First-principles data

At the GFN1-xTB (tight binding) level, ZB gallium(III) arsenide (ε = +1.6% along [110], all other strain components zero) (remark: without LO-TO splitting) shows a highest optical phonon frequency at Γ of 210 cm^-1. Measurements on unstrained GaAs (F-43m) find a highest zone-centre phonon of 269 cm⁻¹ (far-infrared ellipsometry). According to DFT (LDA), BaCdPF [P4/nmm, #129] has a formation enthalpy of -1.96 eV atom⁻¹. According to DFT (LDA), TaMoSn2S8 [Pmm2] (remark: doubtful: it includes the strain energy of another functional's geometry) has a formation enthalpy of -0.55 eV atom⁻¹. According to DFT (PBEsol), MnCoNi2 [Pmmm, #47] (-1% uniaxial strain parallel to [001]) has a longest Co–neighbour distance in the first coordination sphere of 2.461 angstrom and an average strain perpendicular to the loading direction of 0.240 %. According to PBE+D3(BJ), BiVC2 [P63mc, #186] (under biaxial strain of -1.2% in the (0001) plane) (remark: without LO-TO splitting) has a highest optical phonon frequency at Γ of 734 cm^-1. At the SevenNet-0 (machine-learned potential) level, IrCu3 [R-3m, #166] shows a mean atomic volume of 13.0 Å³ per atom. According to DFT (PBEsol), BaAl2SnO6 [P4/mmm, #123] (at a pressure of 4 GPa) has a mean atomic volume of 10.4 Å³ per atom. At the r2SCAN+rVV10 level, HfSnS4 [P3m1, #156] shows a formation enthalpy of -1.23 eV atom⁻¹. According to PBEsol+D3(BJ), TlAgSe [P4/mmm] (at 15 GPa) has a density of states within about 0.2 eV of the Fermi energy of 0.381 states/eV per atom. According to PBE+U, Mn4InFeO7 [P63/mmc, #194] has a formation enthalpy of -1.91 eV atom⁻¹. According to GW (G₀W₀@PBEsol), Al4P3N [P-43m, #215] has a calculated minimum vertical band gap of 1.466 eV. At the DFT (r2SCAN) level, IrNi3Cu2Al4 [P3m1] shows a calculated electronic band gap of 0.00 eV.